Pb2ZrTiO6 (Pmm2) was studied in PBE, where its V/N equals 14.3 Å³/atom.
Within PBEsol, BiSbS4 (P-6m2) is found to have a ρ of 5.664 g/cm3, an average nearest-neighbour interatomic distance of 2.748 Å, a unit-cell parameter a of 3.743 Å, a c of 11.09 Å and a ⟨d_NN⟩ (S site, 6-fold coordination) of 2.899 Å.
epsilon-Ti2N (P42/mnm) was studied in PBE, where its density of electronic states g(E) within roughly 0.2 eV on either side of the Fermi level equals 0.493 states/eV per atom.
ordered Ge0.25Si0.75 (Cm) was studied in PBEsol, where its unit-cell parameter a equals 20.18 Å, its b lattice parameter equals 3.891 Å, its c equals 6.732 Å, its ρ equals 3.136 g/cm3, its average nearest-neighbour interatomic distance equals 2.363 Å and its conventional unit cell angle β equals 109.5 deg.
WMoO6 (Pm) (-1.5% biaxial strain in the (001) plane) was studied in rVV10, where its computed electronic band gap equals 1.25 eV.
Within PBE, HfMo2Cr (P2/m) is found to have a formation energy from the elements of 0.15 eV atom⁻¹.
Ga2AlSb3 (Imm2) was studied in HSE06@PBE, where its computed lowest direct bandgap equals 0.819 eV.
fct PtFe (biaxial ε_∥ = -4.5%, (110) plane) was studied in r2SCAN (remark: not the ground state), where its density of electronic states g(E) within roughly 0.4 eV on either side of the Fermi level equals 0.626 states/eV per atom and its max. atomic spin moment m_s equals 3.190 Bohr magnetons. When PtFe (P4/mmm) is measured, the ordered moment is 2.8 μB (for Fe, by neutron diffraction, on a bulk sample).
Nb2Mo4IrPt (Pm) (ε_[010] = -0.8%, uniaxial) was studied in PET-OMAD-S (machine-learned potential), where its strain-induced change in total energy equals 1.154 meV atom⁻¹ and its σ (uniaxial, tension positive) equals -2.913 GPa.
PdNi2C2 (Cmcm) was studied in PBE, where its magnetic moment equals 0.00 Bohr magnetons per atom.
Hf2ZrTiO8 (Cm) was studied in PET-OMAD-S (machine-learned potential), where its V/N equals 10.3 Å³/atom.
Within PET-OMat-S (machine-learned potential), SrZrPd2P2 (R3m) (remark: without LO-TO splitting) is found to have a highest Γ-point phonon frequency of 247 cm⁻¹.
Within PBE+D3(BJ), In6Se5S (Cm) is found to have a formation energy from the elements of -0.50 eV atom⁻¹.
Within PBE+D3(BJ), W3MoS6Se2 (P3m1) is found to have an orientationally averaged effective hole mass (harmonic average) of 0.721 mₑ.
ZrNb5N6 (R32) (biaxial ε_∥ = +3%, (10-10) plane) was studied in r2SCAN, where its mean biaxial stress (tension positive) equals 17.72 GPa.
Within r2SCAN, RhPt2 (P-3m1) is found to have a density of electronic states g(E) within roughly 0.2 eV on either side of the Fermi level of 1.836 states/eV per atom and a mean carrier speed at the Fermi energy of 3.633 10⁵ m/s.
K3TaNb2O9 (P4mm) (ε_[110] = +2%, uniaxial) was studied in MACE-MPA-0 (machine-learned potential), where its V/N equals 13.6 Å³/atom.
Within PBEsol, MnFeNi6 (P4/mmm) is found to have a unit-cell parameter a of 3.500 Å, a c of 7.007 Å, a ρ of 8.955 g/cm3 and an average nearest-neighbour interatomic distance of 2.462 Å.
AlTaO4 (P1) (Cm-type order, 62% pairs of dissimilar atoms) was studied in HSE03 (remark: doubtful: it includes the strain energy of another functional's geometry), where its energy difference ΔE with respect to the Cmc21 ordered configuration equals -83.42 meV atom⁻¹.
Mo6SbSe8 (R-3) was studied in r2SCAN (remark: doubtful: it includes the strain energy of another functional's geometry), where its formation energy from the elements equals -0.50 eV atom⁻¹.
In2GaSb2Bi (Cm) was studied in PET-MAD-S 1.6 (machine-learned potential), where its V/N equals 33.9 Å³/atom.
Within PBE, TaNb2C3 (C2/m) (C2/m-type order, 39% pairs of dissimilar atoms) is found to have a density of electronic states g(E) within roughly 0.4 eV on either side of the Fermi level of 0.434 states/eV per atom.
Hf2S (P63/mmc) (at 8 GPa) was studied in LDA, where its computed electronic band gap equals 0.00 eV.
Within PBE, La2AgCuGe4 (P-4m2) is found to have a ρ of 6.777 g/cm3, an average nearest-neighbour interatomic distance of 2.832 Å, a unit-cell parameter a of 4.202 Å, a c of 10.27 Å and a mean first-shell distance at the Ge site of 2.939 Å.
InSb was studied in PBE, where its Hill shear modulus equals 19.85 GPa, its Young's modulus E in the Hill approximation equals 50.60 GPa, its C11 equals 55.11 GPa, its C12 equals 28.46 GPa, its C44 equals 25.94 GPa and its Poisson's ratio (Voigt–Reuss–Hill average) equals 0.274. When it is measured, the shear modulus is 22.1 GPa (isotropic average of measured elastic constants), the Young's modulus is 61.9 GPa (zincblende, isotropic polycrystal average), the C11 is 67.2 GPa (ZnS type, single crystal, adiabatic), the C12 is 37.88 GPa (single crystal, 0 K, ultrasonic pulses), the C44 is 30.2 GPa (single crystal, 300 K) and the Poisson's ratio is 0.298 (isotropic average of measured elastic constants).
Within PBE, LiBeSb (P63/mmc) is found to have a Θ_D (elastic) of 311.3 K.
Ge2SbGaTe5 (P3m1) (biaxial ε_∥ = +1.6%, (0001) plane) was studied in r2SCAN (remark: doubtful), where its density of electronic states g(E) within roughly 0.2 eV on either side of the Fermi level equals 0.190 states/eV per atom.
WZr3Si4 (Pm) was studied in PET-MAD-S 1.6 (machine-learned potential), where its formation energy from the elements equals -0.71 eV atom⁻¹.
Within LDA, IrCu3 (Fm-3m) is found to have a frequency of the lowest Γ-point optical mode (negative values denote imaginary frequencies) of 155.1 cm⁻¹.
A sheet of H3OCl was studied in PBE, where its computed lowest direct bandgap equals 6.045 eV.
Within PBEsol, BaSrTi2O6 (Fm-3m) is found to have a Poisson's ratio (Voigt–Reuss–Hill average) of 0.236, a speed of sound (longitudinal, polycrystalline) of 7.721 km/s, a S-wave velocity of the polycrystalline material of 4.540 km/s and a Θ_D (elastic) of 651.0 K.
Within r2SCAN, Nb3WMo3 (R3m) (biaxial ε_∥ = +3%, (0001) plane) is found to have a V/N of 17.7 Å³/atom.